DFT results

DFT-PBEsol run on Ti2GaAl (Cmmm), +1.5% uniaxial strain along [010] finished: atomic volume = 15.5 Å³/atom
PET-MAD-S 1.6 (machine-learned potential) run on Cu1 Ga1 S1 Te1 (#5) finished: atomic volume = 22.7 Å³/atom
PET-MAD-S 1.6 (machine-learned potential) run on Mo2 W5 (#139), (001) biaxial strain, ε = -1.2% finished: atomic volume = 15.7 Å³/atom
DFT-PBE run on rock-salt InSe (#225) finished: atomic volume = 26.0 Å³/atom
DFT-PBE run on Al1 La1 O3 (#140), uniaxial [001] strain of +2% finished: atomic volume = 11.2 Å³/atom; vs experimental value: unstrained Al1 La1 O3 (Pm-3m): volume = 11.11 Å³/atom (diffraction)
PBE+U run on Cu2 Ga8 Gd1 Rh2 (#69) finished: atomic volume = 16.2 Å³/atom
DFT-PBEsol run on Ag1 O1 Rb1 (#139), (100) biaxial strain, ε = -0.5% finished: atomic volume = 23.7 Å³/atom; vs experimental value: unstrained Ag1 O1 Rb1 (I4/mmm): volume = 23.74 Å³/atom (diffraction)
DFT-PBE run on Al1 As1 In1 P1 (#160), (11-20) biaxial strain, ε = +1.6% finished: atomic volume = 25.5 Å³/atom
rigid-ion Morse (force field) run on rutile SnO2 (#136) finished: atomic volume = 12.0 Å³/atom; vs experimental value: volume = 11.97 Å³/atom (diffraction)
MACE-MPA-0 (machine-learned potential) run on Br1 Cl1 K2 (#166), (0001) biaxial strain, ε = -0.5% finished: atomic volume = 34.9 Å³/atom
DFT-PBEsol run on Co1 Ge1 Ir5 Si2 (#6) finished: atomic volume = 13.6 Å³/atom
PET-MAD-S 1.6 (machine-learned potential) run on Mg1 Te3 Zn2 (#8), uniaxial [100] strain of +1% finished: atomic volume = 30.3 Å³/atom
non-SCC DFTB (tight binding) run on stishovite (SiO2) (#136), uniaxial [100] strain of -1.5% finished: atomic volume = 7.4 Å³/atom; vs experimental value: unstrained SiO2 (P42/mnm): volume = 7.76 Å³/atom (diffraction)
PET-OMat-S+D3(BJ) (machine-learned potential) run on ilmenite-type MgGeO3 (#148) finished: atomic volume = 9.9 Å³/atom; vs experimental value: volume = 9.67 Å³/atom (diffraction)
DFT-PBEsol run on Cr4CN3 (Pm-3m), at 7.5 GPa finished: atomic volume = 8.1 Å³/atom
DFT-PBEsol run on cubic double perovskite Ba2CaOsO6, (111) biaxial strain, ε = +2.25% finished: atomic volume = 14.9 Å³/atom; vs experimental value: unstrained Ba2CaOsO6 (Fm-3m): volume = 14.60 Å³/atom (diffraction)